Computed values

* tetragonal Ba1 O3 Zr1 (space group I4/mcm, No. 140), neutral barium vacancy defect, 30-atom host supercell: DFT (PBEsol) calculated largest eigenvalue gap in the neighborhood of the Fermi level 2.995 eV, calculated E_gap (HOMO-LUMO) 0.000 eV; vs observed: undoped Ba1 O3 Zr1 (cubic perovskite, Pm-3m): band gap = 5.3 eV
* NbMo2 (space group P-3m1): DFT (r2SCAN) unit-cell parameter a 4.503 angstrom, lattice parameter c 2.790 angstrom
* AlBN2 (space group P3m1), Fe substituting for Al, under -1.6% of biaxial strain in the (0001) plane, 1 in 9: SevenNet-0 (machine-learned potential) substitution energy 3.3 eV
* monoclinic Au1 Cs2 Cu1 O2 (space group C2/m, No. 12), zinc incorporated on the copper sublattice, 1 out of 6: hybrid DFT (HSE06) calculated largest eigenvalue gap in the neighborhood of the Fermi level 1.684 eV, calculated E_gap (HOMO-LUMO) 0.125 eV, maximum local spin moment 0.066 Bohr magnetons
* S1 Se1 Ti1, tellurium incorporated on the sulfur sublattice in a sheet, 1 out of 12: GFN1-xTB (tight binding) calculated E_gap (HOMO-LUMO) 0.129 eV
* monoclinic Bi1 Ge2 Sb1 Se4 Te1 (space group Cm, No. 8): DFT (PBE) average nearest-neighbor distance around Te (CN = 2) 2.893 angstrom, average nearest-neighbor distance around Se (CN = 2) 2.752 angstrom
* InB2N3 (space group R-3c), sheet, 2 layers: DFT-LDA ionization energy 5.9 eV
* Au (space group Fm-3m), Mn substituting for Au, 1 in 27: DFT (PBEsol) spin polarization around the Fermi energy -12.36 %, net spin magnetic moment per cell 3.707 Bohr magnetons, maximum local spin moment 3.897 Bohr magnetons
* full-Heusler NbFe2Al, molybdenum incorporated on the niobium sublattice, 1 out of 8: DFT (PBE) substitution energy 0.9 eV
* orthorhombic Hf2 N5 Ti1 V1 Zr1 (space group Imm2, No. 44): DFT (PBEsol) density of electronic states g(E) within roughly 0.4 eV on either side of the Fermi level 0.453 states/eV per atom, spin polarization around the Fermi energy 16.09 %, maximum local spin moment 0.910 Bohr magnetons, mixing enthalpy with respect to Immm Hf2Zr2TiN5 and Immm Hf2V2TiN5 5.608 meV/atom
* monoclinic Au3 Bi1 In2 (space group C2/m, No. 12): PBEsol+D3(BJ) density of electronic states g(E) within roughly 0.2 eV on either side of the Fermi level 0.396 states/eV per atom
* tetragonal N2 Sc1 Y1 (space group P4/mmm, No. 123): r2SCAN+rVV10 (remark: doubtful) electron effective mass 0.23 m0
* monoclinic Al3 As7 Ga4 (space group Cm, No. 8), neutral aluminum vacancy defect (site 1 of 3), 42-atom host supercell: HSE03 (remark: doubtful) net spin magnetic moment per cell 2.998 Bohr magnetons
* trigonal Al3 Ni1 Pd1 (space group P3m1, No. 156): DFT (r2SCAN) density of electronic states g(E) within roughly 0.4 eV on either side of the Fermi level 0.241 states/eV per atom
* YSc2InN4 (space group I-4m2), (100) surface, 7.0 Å film: DFT (PBE) calculated energy band gap 0.8 eV
* cubic Al1 Sb1(1 1 0) surface (space group F-43m, No. 216), thickness t = 6.5 Å: RPBE vacuum work function 4.9 eV; vs observed: work function = 4.86 eV (single crystal, (110) face, p-type, cleaved facet)
* orthorhombic Au4 In7 Sb1 (space group Amm2, No. 38), neutral gold on the indium site (site 3 of 5), pure-element reservoirs, 24-atom supercell: MACE-MPA-0 (machine-learned potential) ΔEf 0.3 eV
* Y2C electride (space group R-3m), (11-20) surface, 3.6 Å film: DFT (PBE) vacuum work function 2.6 eV; vs observed: Y2C (R-3m): work function = 2.9 eV (polycrystal, photoelectron spectroscopy)
* hcp Al, neutral nitrogen at an interstitial site, 36-atom host supercell: DFT (PBEsol) maximum atomic displacement in the host lattice 0.169 angstrom
* orthorhombic Ir1 Mo1 O5 (space group Amm2, No. 38): PET-MAD-S 1.6 (machine-learned potential) (remark: without LO-TO splitting) highest optical phonon frequency at Γ 877 cm⁻¹
* ZnSnAsP (space group Cc), (010) surface, 8.1 Å film: r2SCAN+rVV10 ionization energy 5.2 eV
* rutile TiO2(1 0 0) surface (space group P4_2/mnm, No. 136), thickness t = 9.3 Å: DFT (PBE) average nearest-neighbor distance ⟨dNN⟩ 1.856 angstrom, film thickness (nucleus to nucleus) 8.915 angstrom, minimum interatomic distance 1.837 angstrom
* trigonal ordered GaP0.5As0.5 (space group P3m1, No. 156): DFT (PBEsol) unit-cell parameter a 3.909 angstrom, lattice parameter c 6.446 angstrom, volumetric mass density 4.777 g/cm^3, average nearest-neighbor distance ⟨dNN⟩ 2.381 angstrom, minimum interatomic distance 2.363 angstrom
* wurtzite CuI(10-10) surface, thickness t = 14.9 Å: hybrid DFT (HSE06) calculated min. direct gap 2.783 eV; vs observed: bulk CuI (γ, zincblende, F-43m): band gap = 3.12 eV (0 K, direct)